Computed values

crystal  symmetry  experiment  method  remark  result
green phase BaY₂CuO₅  -  ordered moment = 0.55 μB (orthorhombic Pnma, for Cu, neutron diffraction)  BLYP  -  site-resolved spin magnetic moment of Cu 0.53 μ_B
VCl₃ (vanadium chloride)  R3̄  -  LDA  -  net spin moment 0.50 Bohr magnetons per atom
BaMnF₄ (barium manganese fluoride)  Cmc2₁  -  HSE06  -  aggregate shear modulus 23.2 GPa; orientation-averaged Young's modulus 61.4 GPa; isotropic transverse contraction ratio 0.320; C11 132 GPa; C12 36.2 GPa; C13 57.4 GPa
FeAl  Pm-3m  -  r2SCAN  -  binding energy per atom relative to free atoms 4.33 eV atom⁻¹
huntite-type GdFe₃(BO₃)₄  -  volume = 9.87 Å³/atom (297 K, diffraction)  HSE06  -  mean atomic volume 10.0 Å³/atom
C15 Laves phase CeIr₂  -  -  SCAN  -  ΔHf -0.90 eV atom⁻¹
Cr₂₃C₆ (chromium carbide)  Fm3̄m  -  AM05  -  site-resolved spin magnetic moment of Cr 0.00 μ_B
scheelite-type BaMoO₄  I4₁/a  a = 5.584, c = 12.822 Å (scheelite, tetragonal, 300 K, powder XRD)  BEEF-vdW  -  unit-cell parameter a 5.689 Å; cell parameter along the c axis 13.087 Å
B2 LuIr  Pm3̄m  formation enthalpy = -171 kJ/mol (298 K, high temperature calorimetry)  PBE  -  ΔHf -0.89 eV atom⁻¹
CaMn2O4  Pbcm  -  r2SCAN+rVV10  in its own antiferromagnetic order  net spin moment 0.00 Bohr magnetons per atom
cubic perovskite TlMnCl₃  Pm3̄m  -  rVV10  -  compression modulus 40 GPa
NdB6  Pm-3m  C44 = 59 GPa (single crystal, 200 K, ultrasonic)  HSEsol  -  C33 502 GPa; C44 70.9 GPa; C66 70.9 GPa